Computed values

Crystal & Symmetry & System & Method & Remark & Result & experiment \\
\hline
ReNa$_{2}$Cl$_{6}$ & Fm-3m & - & PBEsol & - & density 3.378 g/cm³; mean distance to the nearest neighbour 2.573 Å; lattice constant a 9.564 Å; mean distance from the Na site to its 12 nearest neighbours 3.382 Å & - \\
Y2InN3 & Immm & - & PBEsol & - & volume 13.8 Å³ per atom & - \\
Ru4Ge3Pb & R3 & - & PBEsol & - & energy of formation -0.05 eV per atom & - \\
VZr$_{3}$C$_{4}$ & Pm-3m & - & PET-OMat-S (machine-learned potential) & - & energy of formation -0.67 eV per atom & - \\
Mo4SSe7 & P3m1 & +2% biaxial strain in the (0001) plane, other dimensions held & HSE06@PBE & - & theoretical smallest direct gap 1.123 eV & - \\
zinc blende ZnS & - & at p = 3 GPa & Stillinger-Weber (force field) & - & volume 19.2 Å³ per atom & ZnS (F-43m) at ambient pressure: volume = 20.51 Å³/atom (diffraction) \\
Sn$_{2}$Fe$_{5}$VGe$_{2}$ & Cm & - & RPBE & doubtful & theoretical band gap 0.00 eV & - \\
4H-Ag & P63/mmc & -1.2% biaxial strain in the (0001) plane & PET-OMat-S (machine-learned potential) & - & volume 17.6 Å³ per atom & unstrained Ag (P63/mmc): volume = 18.04 Å³/atom (diffraction) \\
AlCdZn & P4mm & - & PBEsol & - & volume 18.1 Å³ per atom & - \\
Al2O3 & R3m & - & r2SCAN & - & theoretical band gap 4.83 eV & Al2O3 (corundum (alpha), R-3c): optical gap = 8.8 eV (300 K, optical spectroscopy) \\
InGa3P4 & R3m & - & PET-OMAD-S (machine-learned potential) & - & volume 21.4 Å³ per atom & - \\
Ti$_{3}$P$_{2}$S$_{3}$ & P-62m & - & PBEsol & - & volume 16.2 Å³ per atom & - \\
ordered Si$_{0.5}$Sn$_{0.5}$ & R-3m & - & r2SCAN & - & lattice constant a 4.210 Å; lattice constant c 21.20 Å; density 4.496 g/cm³; mean distance to the nearest neighbour 2.555 Å; shortest distance from Sn to another atom 2.592 Å & - \\
InSc$_{5}$N$_{6}$ & P2/m & +2% [010] uniaxial strain, lateral dimensions fixed & r2SCAN & without LO-TO splitting & top optical phonon 638 cm⁻¹ & - \\
AgInO & P4$_{2}$22 & - & PBE & - & density of states within about 0.4 eV of the Fermi level 0.262 states/eV per atom & - \\
SnNiIn$_{2}$ & P3m1 & at p = 4 GPa & MACE-MPA-0 (machine-learned potential) & - & volume 21.1 Å³ per atom & - \\
SnZrGeSi$_{3}$N$_{8}$ & R3m & -1.2% strain applied along the [0001] axis & GLLB-SC & - & hole mass (harmonic mean over directions) 0.596 m_e & - \\
SnGeSi$_{2}$O$_{8}$ & C2 & +0.8% strain applied along the [100] axis & HSE06@PBE & - & theoretical smallest direct gap 5.341 eV & - \\
HfSi$_{2}$O$_{6}$ & C2 & - & PBE & - & static permittivity 4.8 & - \\
BiSbS$_{3}$ & - & 2D form, with the lattice vectors of BiSbSe$_{3}$ & r2SCAN+SOC & doubtful & ionization potential 6.33 eV & - \\
ordered In$_{0.5}$Sc$_{0.5}$N & P3m1 & with the lattice vectors of InAlN$_{2}$ & PBEsol & - & elastic constant C33 286.9 GPa; elastic constant C44 17.86 GPa & - \\
AgRu & P4/mmm & - & PBEsol & - & volume 14.9 Å³ per atom & - \\
Al$_{4}$PAs$_{2}$Sb & Amm2 & with the lattice vectors of Ga$_{4}$PAs$_{2}$Sb & PBEsol & - & hole mass (harmonic mean over directions) 0.233 m_e & - \\
Ga$_{3}$Ir$_{4}$Si & Im-3m & - & PBEsol & - & density of states within about 0.2 eV of the Fermi level 0.699 states/eV per atom & - \\